{"compound": "Au4 Mg1 Sc5", "space_group": "#123", "method": "r2SCAN", "reflectance (λ = 450 nm) [%]": 33, "reflectance (λ = 550 nm) [%]": 41, "reflectance (λ = 633 nm) [%]": 50, "reflectance (λ = 650 nm) [%]": 52}
{"compound": "Br4 In1 K1 Tl2", "space_group": "#10", "method": "r2SCAN+rVV10", "cell volume per atom [Å3/atom]": 35.5}
{"compound": "C2H3F2NO", "space_group": "P21/c", "method": "r2SCAN+rVV10", "m_e* [m0]": 1.90}
{"compound": "Cr1 Ga1 Rh6", "space_group": "#123", "method": "r2SCAN", "maximum sphere-projected spin moment [μ_B]": 2.29}
{"compound": "KNaO", "space_group": "P4/nmm", "method": "r2SCAN shifted to the HSE06 gap", "zero-frequency electronic refractive index": 1.67, "ε_∞": 2.80, "589 nm refractive index": 1.71, "double refraction at long wavelengths": 0.027, "optical birefringence at 589 nm": 0.028, "Abbe no.": 24}
{"compound": "Br6 Tl1 U1", "space_group": "#9", "method": "r2SCAN+rVV10 shifted to the HSE06 gap", "zero-frequency electronic refractive index": 1.97, "ε_∞": 3.90, "589 nm refractive index": 2.06, "double refraction at long wavelengths": 0.030, "optical birefringence at 589 nm": 0.037, "Abbe no.": 13}
{"compound": "As3 Cs6 Tl1", "space_group": "#11", "method": "r2SCAN+rVV10", "cell volume per atom [Å3/atom]": 39.4}
{"compound": "Ti3Ir", "space_group": "Immm", "method": "r2SCAN", "cell volume per atom [Å3/atom]": 15.6, "experiment": "Ti3Ir (Pm-3n): volume = 15.64 Å³/atom (diffraction)"}
{"compound": "Hf2 Li1 N4 Pr1", "space_group": "#63", "method": "r2SCAN", "average net Bader charge per Li atom [e]": 0.83, "average net Bader charge per Pr atom [e]": 1.93, "average net Bader charge per Hf atom [e]": 2.37, "average net Bader charge per N atom [e]": -1.88}
{"compound": "La1 Sm2 Te6 Tl3", "space_group": "#12", "method": "r2SCAN+rVV10", "electron effective mass for density of states calculations [m0]": 2.1, "effective density of states in the conduction band at 300 K [cm⁻³]": 7.5e+19, "energy separation to the next conduction band [eV]": 0.11, "effective mass (holes) [m0]": 0.25, "m*_DOS,h [m0]": 0.24, "valence-band effective DOS at 300 K [cm⁻³]": 2.9e+18}
{"compound": "Ca1 Ga1 Sc1 Zn1", "space_group": "#216", "method": "r2SCAN", "shear modulus [GPa]": 39.0, "elastic modulus [GPa]": 95.9, "Poisson's ratio (μ)": 0.23, "theoretical density [g cm⁻³]": 4.34, "bulk modulus of elasticity [GPa]": 59.3, "A^U": 0.69}
{"compound": "HfCoPt6", "space_group": "P4/mmm", "method": "r2SCAN", "formation enthalpy [eV per atom]": -0.63}
{"compound": "Cl9 Te1 W1", "space_group": "#2", "method": "r2SCAN+U+rVV10", "B_0 [GPa]": 14}
{"compound": "NaCaScBr6", "space_group": "P-31c", "method": "r2SCAN+rVV10", "formation energy relative to the convex hull [meV per atom]": 8, "cohesive energy per atom [eV per atom]": 3.85, "theoretical density [g cm⁻³]": 3.59}
{"compound": "La2PtAl6", "space_group": "P-3m1", "method": "r2SCAN", "imaginary dielectric function ε_2 (interband only) at 3 eV": 16, "imaginary dielectric function ε_2 (interband only) at 5 eV": 7.9}
{"compound": "ZnGaVO4", "space_group": "C2/m", "method": "r2SCAN+U shifted to the HSE06 gap", "RI (589 nm, ⊥ bc plane)": 1.97, "n (E ∥ c, λ = 589 nm)": 2.02, "refractive index along the b axis at 589 nm": 2.14}
{"compound": "Cs1 Rh3 S5", "space_group": "#12", "method": "r2SCAN", "effective hole mass along a direction tilted 11° from the normal to the a–b plane [m0]": 1.4, "m_h* (11° from a) [m0]": 2.9, "hole effective mass along b [m0]": 2.9}
{"compound": "CaIrZn", "space_group": "Imma", "system": "193Ir Mössbauer spectrum", "method": "r2SCAN", "Ir IS vs. Ir metal [mm/s]": 0.44}
{"compound": "Bi2 O6 S1", "space_group": "#15", "method": "r2SCAN shifted to the HSE06 gap + spin-orbit coupling", "zero-frequency electronic refractive index": 2.22, "ε_∞": 4.93, "589 nm refractive index": 2.31, "double refraction at long wavelengths": 0.110, "optical birefringence at 589 nm": 0.128, "Abbe no.": 19}
{"compound": "B1 H3 Li1", "space_group": "#12", "method": "r2SCAN", "electric field gradient (EFG) V_zz at lithium nuclei [×10²¹ V/m²]": -0.052, "asymmetry parameter η of the Li EFG tensor": 0.18, "magnitude of C_Q(Li) [MHz]": 0.051, "highest Li NQR frequency [MHz]": 0.025, "electric field gradient (EFG) V_zz at boron nuclei [×10²¹ V/m²]": -0.85, "asymmetry parameter η of the B EFG tensor": 0.07}
{"compound": "Pt1 Rh3 Te8", "space_group": "#12", "method": "r2SCAN+rVV10", "real part of the dielectric function at 633 nm": -0.45, "imaginary permittivity ε″ at 633 nm": 22}
{"compound": "Mg2TaVO6", "space_group": "P21/m", "method": "r2SCAN+U", "mean V spin moment together with the spin it induces in its surroundings [μ_B]": 2}
{"compound": "Na4Pm3SmS8", "space_group": "R-3m", "method": "r2SCAN", "energy separation between the two highest valence bands [eV]": 0.00}
{"compound": "Ga5Sn2", "space_group": "C2/m", "method": "r2SCAN", "hyperbolic bandwidth [eV]": 0.00, "mean interband ε″ (800–2500 nm)": 73}